Benchmark for Cs3CoCl5 (I4/mcm)

Volume. Measurements give 33.17 Å³/atom (10 K, diffraction), 33.52 Å³/atom (diffraction) and 32.97 Å³/atom (diffraction). Calculations give 32.97 Å³/atom with r2SCAN+rVV10, 34.73 Å³/atom with r2SCAN+U, 33.13 Å³/atom with r2SCAN+U+rVV10 and 36.42 Å³/atom with DFT-PBE.

Lattice constant c. Measurements give 14.486 Å (10 K, diffraction), 14.499 Å (diffraction), 14.55 Å (tetragonal) and 14.45 Å (diffraction). Calculations give 14.73 Å with DFT-HSE06 and 14.53 Å with DFT-r2SCAN.

Lattice constant a. Measurements give 9.123 Å (diffraction) and 9.079 Å (10 K, diffraction). Calculations give 9.383 Å with DFT-HSE06 and 9.252 Å with DFT-r2SCAN.